formula	symmetry	system	theory	calculated energy gap [eV]	experiment
Cs2AuBi	Cmcm	-	GLLB-SC	2.10	-
TaTi3C3	#63	under biaxial strain of +1.6% in the (010) plane, other dimensions fixed	DFT (PBEsol)	0.00	-
Ru6Ti5	#71	under biaxial strain of +2% in the (100) plane	WC	0.00	-
AlCo4Mn3	#69	-	DFT (r2SCAN)	0.00	-
C7H8Te	P21	on the lattice of C7H8Se	r²SCAN+rVV10	2.69	-
GaNbO4	C2/m	+1.5% biaxial strain in the (001) plane	GLLB-SC	6.05	-
ReSnS2Se2	#12	-	hybrid DFT (HSE06)	0.00	-
antiperovskite AlLu3C	#221	same cell size and shape as Lu3TlC	DFT (PBEsol)	0.00	-
Na2Se5	C2/m	+1.5% shear strain between [001] and [010]	hybrid DFT (HSE06)	1.12	-
Ga2Te5 (digallium pentatelluride)	#36	-	r²SCANh	1.40	Ga2Te5 (I4/m): smallest direct gap 1.36 eV (film, optical absorption corrected for scattering)
TiRuBr6	P-31m	+0.5% biaxial strain in the (0001) plane	hybrid DFT (HSE06)	1.43	-
Ru7Rh	#225	same cell size and shape as RhCo7	PBEsol+SOC	0.00	-
Zr6RuIn2	P-62m	-	HSEsol	0.00	-
In2TlCsCl4	#10	same cell size and shape as RbTlIn2Cl4	hybrid DFT (HSE06)	2.75	-
GeS (germanium monosulfide)	#74	-	vdW-DF-cx	0.00	GeS (orthorhombic): band gap 1.6 eV (indirect)
Ir2FeMo	#47	same cell size and shape as CrFeIr2	PBEsol+SOC	0.00	-